DFT results

HSE gives TiMoSiC3 (P3m1) a calculated band gap of 0.00 eV.

HSE predicts that GeSiO4 (C2221) has a calculated band gap of 6.42 eV.

DD-RSH-CAM gives Ba2FN (#166) a calculated band gap of 2.61 eV.

HSE predicts that PdSnS2 (R-3m) has a calculated band gap of 0.00 eV.

HSE predicts that Cd3MgTe4 (#115) (on the lattice of MgZn3Te4) has a calculated band gap of 2.39 eV.

HSE predicts that CuS3ScSn (#40) has a calculated band gap of 1.46 eV.

DFT-LDA predicts that Tl4O4Cl2IBr (Fmm2) has a calculated band gap of 0.20 eV.

optB86b-vdW gives δ-TiCu (P4/mmm) a calculated band gap of 0.00 eV.

rVV10 gives wolframite-type MgO4W (#13) a calculated band gap of 3.42 eV. As measured, it has a band gap of 4.95 eV (77 K, excitation threshold of thermally stimulated luminescence).

HSE predicts that Al4N2PSb (#6) has a calculated band gap of 0.00 eV.

HSE predicts that O4SiTi (#82) (+1% biaxial strain in the (001) plane) has a calculated band gap of 5.79 eV.

GGA-PBEsol predicts that CuSe2Ti3Zr3 (#189) has a calculated band gap of 0.00 eV.

r²SCAN gives CuHfPdRh (#47) a calculated band gap of 0.00 eV.

GGA-PBEsol predicts that Cl6Cs2GaLi (#164) has a calculated band gap of 3.42 eV.

HISS gives Ge2NbTi2Zr (#107) a calculated band gap of 0.00 eV.

DFT-LDA predicts that BaCuIr2 (#160) (-3.6% biaxial strain in the (0001) plane) has a calculated band gap of 0.00 eV.